Calculated properties

IrNi<sub>2</sub>Ag [R-3m]; PBEsol; formation energy: 0.15 eV/atom
Na<sub>2</sub>Au<sub>2</sub>Ba<sub>2</sub>TeSe<sub>3</sub> [P1]; r2SCAN; average electron effective mass: 0.48 m₀
Pb<sub>3</sub>Sn<sub>3</sub>S<sub>4</sub>Se<sub>2</sub> [P3m1], [0001] axis strained uniaxially by -1%; HSE06; calculated E<sub>g</sub>: 0.34 eV
AuCu [R-3m]; PBEsol; incompressibility: 171 GPa [measured: AuCu (alloy, Fm-3m): bulk modulus 163 GPa ((C11+2C12)/3 from measured elastic constants)]
Hf<sub>2</sub>RhNi [P4/mmm]; PET-OMat-S (machine-learned potential) (remark: without LO-TO splitting); highest phonon wavenumber at q = 0 (without LO–TO splitting): 159 cm⁻¹
SnSi<sub>3</sub> [Cmcm], (001)-plane biaxial strain: -2%; PBEsol; average DOS within approximately ±0.2 eV of the Fermi level: 0.148 states/eV per atom; E<sub>strained</sub> − E<sub>unstrained</sub>: 8.819 meV/atom; average in-plane normal stress (+ tensile, − compressive): -2.856 GPa
Rh<sub>2</sub>Cu<sub>3</sub> [I4/mmm], pressurized to 16 GPa; PBEsol; average DOS within approximately ±0.2 eV of the Fermi level: 1.310 states/eV per atom; spin polarization near the Fermi level: -1.71 %; max. atomic spin moment m<sub>s</sub>: 0.049 Bohr magnetons
Ti<sub>2</sub>Ru<sub>3</sub>PtAl<sub>2</sub> [P4/mmm]; LDA; mean atomic volume: 13.6 A^3/atom